Calculated properties

Task: estimate the r²SCAN result for tetragonal BaLa₂O₂ [I4/mmm].
Answer: E_form -2.4 eV atom⁻¹

Q: What does SevenNet-0 (machine-learned potential) give for CdGeAsSb [Cc] (on the lattice of CdSnAsSb)?
A: The frequency of the lowest Γ-point optical mode (negative values denote imaginary frequencies) is 33.07 1/cm.

Q: What does GGA-PBEsol give for tetragonal Ba₄Ge₃O₁₀ [I4/mmm] (-1.5% uniaxial strain along [110]) (remark: without LO-TO splitting)?
A: The maximum zone-center phonon frequency (no LO-TO splitting) is 579 1/cm.

Q: What does HSE give for orthorhombic Li₃Ti₃Ir₃SnSi₂ [Imm2] (+1.5% biaxial strain in the (100) plane)?
A: The longest Si–neighbour distance in the first coordination sphere is 2.652 Å and the ε_⊥ (normal to the (100) plane) is -0.905 %.

Task: estimate the HSE result for Ag2Al2STeSe2 [C2].
Answer: calculated band gap E_g 2.3 eV

Q: What does r²SCAN+D4 give for zinc-blende GaSb [F-43m] (-1% biaxial strain in the (001) plane)?
A: The V/N is 28 Å^3/atom.

Q: What does HLE17 give for monoclinic SrSnSb₂O₈ [C2/m]?
A: The calculated band gap E_g is 2.2 eV.

Task: estimate the GGA-PBEsol result for rhombohedral MgSc₂SiO₆ [R-3].
Answer: calculated band gap E_g 4.7 eV

Task: estimate the HSE result for paramontroseite VO2 [Pnma] (+2% biaxial strain in the (001) plane).
Answer: V/N 11 Å^3/atom
In experiments on unstrained VO2 (Pnma), the volume is 11.21 Å³/atom (diffraction).

Q: What does GGA-PBEsol give for SnPb3Se2Te2 [Fmm2]?
A: The highest Gamma-point phonon wavenumber of the calculated cell is 116.4 1/cm and the mixing energy relative to Pb₂SeTe and Sn₂SeTe in the Pmm2 structure is 2.884 meV atom⁻¹.

Task: estimate the MACE-MPA-0 (machine-learned potential) result for CrWMo2Pt8 [I4/mmm].
Answer: E_form -0.3 eV atom⁻¹

Task: estimate the r²SCAN result for monoclinic BaCuSi₂P₃ [P2₁/m] (remark: without LO-TO splitting).
Answer: maximum zone-center phonon frequency (no LO-TO splitting) 516 1/cm

Q: What does RPA@r²SCAN give for hexagonal CaRu₃B₂ [P6/mmm]?
A: The E_form is -0.2 eV atom⁻¹.

Task: estimate the MACE-MPA-0 (machine-learned potential) result for orthorhombic In₅Zn [Cmmm] (remark: doubtful: it relaxed to a cell whose proportions differ from the given one's by over 8%).
Answer: E_form 0.0 eV atom⁻¹

Q: What does GGA-PBEsol give for Y6Si3TeS2 [C2/m]?
A: The density of electronic states g(E) within roughly 0.4 eV on either side of the Fermi level is 0.284 states/eV per atom, the G_Hill is 45.54 GPa, the Hill-averaged Young's modulus is 114.6 GPa, the highest Gamma-point phonon wavenumber of the calculated cell is 293.3 1/cm, the mixing energy relative to Y₂SiTe and Y₂SiS in the P4/mmm structure is 8.081 meV atom⁻¹ and the Poisson's ratio from the Hill-averaged bulk and shear moduli is 0.258.

Task: estimate the r²SCAN result for tetragonal Mg₃CuAg₂ [P4/mmm].
Answer: calculated density 5.697 g/cm^3, mean nearest-neighbour (NN) spacing 2.792 Å, cell length a 3.215 Å, unit-cell parameter c 9.934 Å and Cu-site bond length averaged over the 8 nearest neighbours 2.731 Å